formula, space group, case, measured, functional, result
lithium aluminum disulfide, P-4m2, -, -, HSE06, theoretical smallest direct gap 4.404 eV
ZrTe₂S₆, C2/m, -, -, HSE06+D3(BJ), theoretical smallest direct gap 1.355 eV
ramsdellite-type titanium dioxide, -, +1.2% biaxial strain in the (100) plane, "unstrained TiO2 (anatase, I41/amd): smallest direct gap 3.5 eV", HSE06, "theoretical smallest direct gap 4.221 eV; energy relative to the unstrained cell 2.448 meV/atom; mean in-plane stress, positive in tension 2.846 GPa"
Cd₃SSeTe, Imm2, on the lattice of Hg3SSeTe, -, r²SCAN0, theoretical smallest direct gap 2.240 eV
CdLuNO, Pmma, on the lattice of MgLuNO, -, HSE06, theoretical smallest direct gap 2.022 eV
TiIrMgAl, F-43m, on the lattice of TiIrZnAl, -, HSE06, theoretical smallest direct gap 1.953 eV
MgHgSe₂, P-4m2, "+3.6% biaxial strain in the (001) plane, other dimensions held", -, HLE16, theoretical smallest direct gap 1.342 eV
BaSrCa₂O₂Te₂, P3m1, +1.2% biaxial strain in the (0001) plane, -, B3PW91, theoretical smallest direct gap 3.303 eV
CdZnSe₂, R3m, +1% biaxial strain in the (0001) plane, "unstrained CdZnSe2 (alloy, F-43m): band gap 2.1 eV (experimental value quoted from Adachi's 2009 compilation)", HSE06, "theoretical smallest direct gap 1.694 eV; energy relative to the unstrained cell 1.334 meV/atom; mean in-plane stress, positive in tension 0.975 GPa"
barium yttrium oxide, Fd-3m, +2.25% biaxial strain in the (110) plane, -, WC, theoretical smallest direct gap 3.614 eV
InGaN2, P3m1, at 3 GPa, "In0.5Ga0.5N (alloy, wurtzite, P63mc): band gap 1.75 eV (film, 295 K, optical absorption)", B1WC, theoretical smallest direct gap 1.537 eV
CaCuN, P4₂/mmc, -, -, sX-LDA, theoretical smallest direct gap 1.743 eV
HgHfF₆, R-3, -, -, HSE06, theoretical smallest direct gap 6.503 eV; shear modulus (Hill average) 10.93 GPa; Young's modulus (Hill average) 25.57 GPa; elastic constant C11 26.33 GPa; elastic constant C12 -2.01 GPa; elastic constant C13 11.50 GPa
Sr₂YAgSe₄, P2/m, -, -, PBEsol, theoretical smallest direct gap 1.050 eV
ZrSSe, P21/m, -, -, HSE06+D3, theoretical smallest direct gap 1.582 eV
InAl₂P₃, I-4m2, +2% biaxial strain in the (001) plane, -, revTPSS, theoretical smallest direct gap 1.800 eV